CHf4N3 (Pm-3m), ε_biax = -0.5% in the (001) plane by r²SCAN+rVV10 => DOS near EF (about ±0.2 eV) 0.255 states/eV per atom
HfCo2NiSi4 (Pm), on the lattice of HfPt2NiSi4 by LAK => DOS near EF (about ±0.2 eV) 0.583 states/eV per atom
6R-Se2Ta, R3m starting geometry (form 2) by PBE+D3(BJ) => DOS near EF (about ±0.2 eV) 0.598 states/eV per atom, ħω_p (directional average) 3.394 eV, intraband plasma energy for polarisation parallel to the basal plane 3.987 eV, Drude ħω_p (c-axis component) 1.663 eV, direction-averaged ρλ 17.22 10⁻¹⁶ Ω m², product of resistivity and electron mean free path in the ab plane 12.74 10⁻¹⁶ Ω m²; vs expt.: Se2Ta (P63/mmc): plasma energy 0.746 eV (along c, from the spectral weight below 2,000 cm⁻¹, by infrared reflectivity, on a single crystal), plasma energy 0.746 eV (single crystal, along c, polarised reflectivity)
zincblende NRu by LDA => DOS near EF (about ±0.2 eV) 0.627 states/eV per atom, Fermi-surface average of vF 4.467 10⁵ m/s
Ag2InSn (P3m1), ε_biax = +0.8% in the (0001) plane by r2SCAN (remark: doubtful) => DOS near EF (about ±0.2 eV) 0.347 states/eV per atom
CMo3 (Cmcm), at 6 gigapascals by PBEsol => DOS near EF (about ±0.2 eV) 0.649 states/eV per atom
CoGePd (P63/mmc) by PBEsol (remark: not the ground state) => DOS near EF (about ±0.2 eV) 0.833 states/eV per atom
B2 FeRh (Pm-3m) by PBEsol+SOC => DOS near EF (about ±0.2 eV) 1.023 states/eV per atom, Fermi-surface average of vF 2.891 10⁵ m/s, max. atomic spin moment ms 3.210 μB; vs expt.: ordered moment 3.3 μB (for Fe, neutron diffraction)
AuBi2PtSn6 (C2) by PBE => DOS near EF (about ±0.2 eV) 0.416 states/eV per atom
Ti2AgIn (P4mm), +2% uniaxial strain along [100], other dimensions held by r²SCAN+rVV10 => DOS near EF (about ±0.2 eV) 0.921 states/eV per atom, Fermi-surface average of vF 2.776 10⁵ m/s
CGe2Sn3 (I-4m2), ε_biax = +1.5% in the (001) plane by PBE => DOS near EF (about ±0.2 eV) 0.182 states/eV per atom, E_strained − E_unstrained 3.184 meV/atom, ⟨σ∥⟩ (tension positive) 1.377 GPa
LiFeAs (P4/nmm), on the lattice of LiFeP by PBEsol => DOS near EF (about ±0.2 eV) 0.627 states/eV per atom, spin polarisation near the Fermi level -27.43 %, max. atomic spin moment ms 0.256 μB
NiMn (R-3m) by PW91 => DOS near EF (about ±0.2 eV) 1.571 states/eV per atom, Fermi-surface average of vF 2.912 10⁵ m/s
AuSbAsCl (P3m1) by r²SCAN+rVV10 => DOS near EF (about ±0.2 eV) 0.370 states/eV per atom
Mo3Cr3Ga2 (R32) by PBEsol => DOS near EF (about ±0.2 eV) 0.624 states/eV per atom
ordered Ta0.5Nb0.5S4 (P422) by PBE => DOS near EF (about ±0.2 eV) 0.230 states/eV per atom
CoFe3NiPt (P4mm), ε_biax = +1% in the (001) plane by PBEsol => DOS near EF (about ±0.2 eV) 0.972 states/eV per atom, spin polarisation near the Fermi level -65.01 %, max. atomic spin moment ms 2.783 μB, E_strained − E_unstrained 1.098 meV/atom, ⟨σ∥⟩ (tension positive) 1.519 GPa
Pb2FeI6 (Fm-3m) by PBE (remark: doubtful) => DOS near EF (about ±0.2 eV) 0.353 states/eV per atom
Si3TaW2 (Cm) by PBEsol => DOS near EF (about ±0.2 eV) 0.476 states/eV per atom
AsGaInN (Pm), +0.5% [010] uniaxial strain by PBE => DOS near EF (about ±0.2 eV) 0.100 states/eV per atom
HgMn2Pb (P4/mmm) by r2SCAN (remark: not the ground state) => DOS near EF (about ±0.2 eV) 0.542 states/eV per atom, Fermi-surface average of vF 6.044 10⁵ m/s, spin polarisation near the Fermi level -44.53 %, max. atomic spin moment ms 4.172 μB
Nb4CrN5 (R-3m) by LDA => DOS near EF (about ±0.2 eV) 0.475 states/eV per atom, spin polarisation near the Fermi level -7.96 %, max. atomic spin moment ms 1.668 μB
CHf2MoN2 (P3m1) by PBE => DOS near EF (about ±0.2 eV) 0.373 states/eV per atom
ordered In0.5Ga0.5 (C2/m) by revPBE => DOS near EF (about ±0.2 eV) 0.414 states/eV per atom, Fermi-surface average of vF 13.21 10⁵ m/s, energy relative to the CsCl-type phase 9.80 meV/atom
ordered In0.5Ga0.5Te (C2/m) by r2SCAN => DOS near EF (about ±0.2 eV) 0.429 states/eV per atom
YFe5 (P6/mmm), -3% biaxial strain in the (0001) plane, other dimensions held by PW91 => DOS near EF (about ±0.2 eV) 0.875 states/eV per atom, spin polarisation near the Fermi level -3.56 %, max. atomic spin moment ms 1.891 μB
ordered Sc0.5Ga0.5N (P4/mmm) by LDA (remark: doubtful) => DOS near EF (about ±0.2 eV) 0.028 states/eV per atom
AlGa2N2Sb (I-4m2) by PBE => DOS near EF (about ±0.2 eV) 0.326 states/eV per atom
WNbO4 (Cmmm), +4.5% biaxial strain in the (001) plane by PBEsol => DOS near EF (about ±0.2 eV) 0.486 states/eV per atom, E_strained − E_unstrained 75.51 meV/atom, ⟨σ∥⟩ (tension positive) 22.46 GPa
Ag2Sc (I4/mmm) by WC => DOS near EF (about ±0.2 eV) 0.391 states/eV per atom, Fermi-surface average of vF 5.213 10⁵ m/s
ordered Sn0.5Ge0.5 (Pmma) by r2SCAN (remark: doubtful) => DOS near EF (about ±0.2 eV) 0.059 states/eV per atom
Co2MoNi (Pmm2) by PBEsol => DOS near EF (about ±0.2 eV) 1.214 states/eV per atom, Fermi-surface average of vF 2.391 10⁵ m/s, spin polarisation near the Fermi level -22.58 %, max. atomic spin moment ms 1.296 μB